Simulation summary

Compound & Space group & Case & Theory & Result & measured \\
\hline
RuTiSi & Pnma, No. 62 & -3% equibiaxial strain in (001) & DFT-HSE06 & volume 13.9 Å³/atom & unstrained RuTiSi (Ima2): volume = 14.16 Å³/atom (diffraction) \\
Ru$_3$Te$_2$ & R32, No. 155 & - & PBEsol+DMFT & largest lasting moment of a d shell in the paramagnet 0.288 μB; largest instantaneous moment of a d shell 1.538 μB; mass enhancement of the quasiparticles 1.339 & - \\